Simulation summary

1. delafossite PdRhO2: r2SCAN length of lattice vector a 3.040 angstrom, length of lattice vector c 18.11 angstrom, volumetric mass density 8.299 g/cm3, mean NN distance 2.006 angstrom, average bond length from Pd to its 2 closest atoms 1.998 angstrom; vs measured: a = 3.025 Å (single crystal, 295 K, single-crystal X-ray diffraction)
2. PdTiSi (Pnma, #62), Nb incorporated on the Ti sublattice, 1 in 8: r2SCAN length of lattice vector a 6.344 angstrom, lattice constant b 3.774 angstrom, length of lattice vector c 7.387 angstrom, average distance from the dopant site to its 15 nearest neighbors 2.954 angstrom, ΔV_atom/V_atom 0.276 %
3. In3AuTi4 (P4/mmm, #123), Sn incorporated on the In sublattice (site 2 of 2), 1 in 12: r2SCAN length of lattice vector a 2.971 angstrom, length of lattice vector c 16.65 angstrom, average distance from the dopant site to its 12 nearest neighbors 2.991 angstrom, ΔV_atom/V_atom 0.019 %
4. CeIrAlH2 (P63/mmc): PBEsol length of lattice vector a 4.362 angstrom, length of lattice vector c 7.940 angstrom
5. tetragonal SiS2: r2SCAN length of lattice vector a 5.545 angstrom, length of lattice vector c 8.696 angstrom; vs measured: a = 5.42, c = 8.718 Å (X-ray diffraction)
6. Ti4Mo (I4/m): r2SCAN length of lattice vector a 7.247 angstrom, length of lattice vector c 3.202 angstrom, volumetric mass density 5.677 g/cm3, mean NN distance 2.661 angstrom, shortest interatomic distance 2.661 angstrom
7. AlAgSSe (I212121, #24): r2SCAN length of lattice vector a 5.764 angstrom, lattice constant b 5.959 angstrom, length of lattice vector c 10.63 angstrom
8. ordered Sn0.125Si0.875 (Pmm2, #25), As incorporated on the Si sublattice (site 4 of 7), 1 in 28: r2SCAN length of lattice vector a 3.957 angstrom, lattice constant b 12.96 angstrom, length of lattice vector c 6.802 angstrom, average distance from the dopant site to its 4 nearest neighbors 2.467 angstrom, ΔV_atom/V_atom 0.470 %
9. Ti4GeN3 (P63/mmc, #194): r2SCAN length of lattice vector a 3.008 angstrom, length of lattice vector c 22.66 angstrom
10. CsHO (Pnma, #62): HSE06 length of lattice vector a 4.513 angstrom, lattice constant b 4.402 angstrom, length of lattice vector c 11.71 angstrom, volumetric mass density 4.282 g/cm3, mean NN distance 1.653 angstrom, shortest interatomic distance 0.964 angstrom
11. NbCuK2Se4 (Fddd, #70): HSE06 length of lattice vector a 5.773 angstrom, lattice constant b 13.78 angstrom, length of lattice vector c 24.27 angstrom, volumetric mass density 3.788 g/cm3, mean NN distance 2.687 angstrom, shortest interatomic distance 2.402 angstrom; vs measured: a = 5.745, b = 13.444, c = 23.907 Å (on the paper's own axes)
12. CuPt6W (P4/mmm, #123), Ag incorporated on the Cu sublattice, 1 in 4: r2SCAN length of lattice vector a 3.946 angstrom, length of lattice vector c 7.701 angstrom, average distance from the dopant site to its 12 nearest neighbors 2.818 angstrom, ΔV_atom/V_atom 1.036 %
13. 2H-GaP, Pd incorporated on the Ga sublattice, 1 in 18: r2SCAN length of lattice vector a 3.839 angstrom, length of lattice vector c 6.337 angstrom, average distance from the dopant site to its 4 nearest neighbors 2.347 angstrom, ΔV_atom/V_atom -0.165 %
14. ZnWO4 (P2/c), Si substituting for W, 1 in 4: r2SCAN length of lattice vector a 4.617 angstrom, lattice constant b 5.673 angstrom, length of lattice vector c 4.880 angstrom, average distance from the dopant site to its 6 nearest neighbors 1.787 angstrom, ΔV_atom/V_atom -2.787 %
15. Cu3Au-type Cu3Pt, Hf incorporated on the Cu sublattice, 1 in 24: r2SCAN length of lattice vector a 3.711 angstrom, average distance from the dopant site to its 12 nearest neighbors 2.688 angstrom, ΔV_atom/V_atom 2.273 %
16. Al3Zr2 (Fdd2, #43), Sn incorporated on the Al sublattice (10-fold site), 1 in 18: r2SCAN length of lattice vector a 9.617 angstrom, lattice constant b 13.99 angstrom, length of lattice vector c 5.586 angstrom, average distance from the dopant site to its 10 nearest neighbors 2.934 angstrom, ΔV_atom/V_atom 0.884 %
17. Sc4MoAl3 (I4/mmm), Ti substituting for Sc, 5% Ti: r2SCAN length of lattice vector a 4.753 angstrom, length of lattice vector c 13.39 angstrom, average distance from the dopant site to its 14 nearest neighbors 3.046 angstrom, ΔV_atom/V_atom -0.886 %
18. Ti3NbO8 (C2/m, #12), In incorporated on the Ti sublattice (site 1 of 2), 1 in 12: r2SCAN length of lattice vector a 9.351 angstrom, lattice constant b 6.008 angstrom, length of lattice vector c 4.668 angstrom, average distance from the dopant site to its 6 nearest neighbors 2.133 angstrom, ΔV_atom/V_atom 1.309 %
19. HfSeTe (C2/m, #12): r²SCAN+D3(BJ) length of lattice vector a 14.51 angstrom, lattice constant b 3.870 angstrom, length of lattice vector c 6.682 angstrom
20. Ga4Mn3 (R-3m, #166): PBEsol length of lattice vector a 4.161 angstrom, length of lattice vector c 19.50 angstrom
21. Al2AuCo2IrMn2 (P-4m2, #115): r2SCAN length of lattice vector a 4.225 angstrom, length of lattice vector c 6.015 angstrom, volumetric mass density 10.38 g/cm3, mean NN distance 2.572 angstrom, average bond length from Au to its 8 closest atoms 2.628 angstrom
22. Zn4Cu3Pt (Pmma, #51), Al incorporated on the Zn sublattice (site 2 of 2), 1 in 16: r2SCAN length of lattice vector a 8.573 angstrom, lattice constant b 5.469 angstrom, length of lattice vector c 4.440 angstrom, average distance from the dopant site to its 12 nearest neighbors 2.647 angstrom, ΔV_atom/V_atom 0.189 %
23. Ti (C2/m, #12): r2SCAN length of lattice vector a 5.071 angstrom, lattice constant b 2.926 angstrom, length of lattice vector c 7.218 angstrom
24. MnB2TiO6 (R-3), Al substituting for B, 12.5% Al: HSE06 length of lattice vector a 4.730 angstrom, length of lattice vector c 15.03 angstrom, average distance from the dopant site to its 3 nearest neighbors 1.796 angstrom, ΔV_atom/V_atom 1.555 %
25. Ag8Pd (I4/mmm, #139): r2SCAN length of lattice vector a 8.642 angstrom, length of lattice vector c 4.089 angstrom, volumetric mass density 10.54 g/cm3, mean NN distance 2.859 angstrom, shortest interatomic distance 2.853 angstrom
26. Cu3Pt2Ir2 (P-1, #2): r2SCAN length of lattice vector a 2.708 angstrom, lattice constant b 5.911 angstrom, length of lattice vector c 6.594 angstrom, volumetric mass density 16.87 g/cm3, mean NN distance 2.611 angstrom, average bond length from Cu to its 12 closest atoms 2.676 angstrom
27. TeSe2 (C2, #5): HSE06+D3 length of lattice vector a 8.019 angstrom, lattice constant b 4.377 angstrom, length of lattice vector c 5.208 angstrom, volumetric mass density 5.189 g/cm3, mean NN distance 2.441 angstrom, lattice parameter β (conventional cell) 91.43 degrees
28. Zn6SSe2Te3 (Cm): r2SCAN length of lattice vector a 21.50 angstrom, lattice constant b 4.140 angstrom, length of lattice vector c 7.166 angstrom
29. CuNbO3 (P-1), Ag substituting for Cu, 1 in 6: r2SCAN length of lattice vector a 5.215 angstrom, lattice constant b 5.280 angstrom, length of lattice vector c 5.550 angstrom, ΔV_atom/V_atom 4.392 %
30. AlNb4C3 MAX phase, Sn incorporated on the Al sublattice, 25% Sn: r2SCAN length of lattice vector a 3.154 angstrom, length of lattice vector c 24.35 angstrom, average distance from the dopant site to its 12 nearest neighbors 3.090 angstrom, ΔV_atom/V_atom 1.073 %
31. AgLaSrSTe2 (Cmcm, #63), Bi incorporated on the Te sublattice, 1 in 12: r2SCAN length of lattice vector a 4.462 angstrom, lattice constant b 14.63 angstrom, length of lattice vector c 10.99 angstrom, average distance from the impurity site to its closest neighbour 2.855 angstrom, ΔV_atom/V_atom -0.005 %
32. ordered Ge0.8Si0.2 (C2/m, #12): r2SCAN length of lattice vector a 13.18 angstrom, lattice constant b 3.977 angstrom, length of lattice vector c 9.735 angstrom, lattice parameter β (conventional cell) 119.5 degrees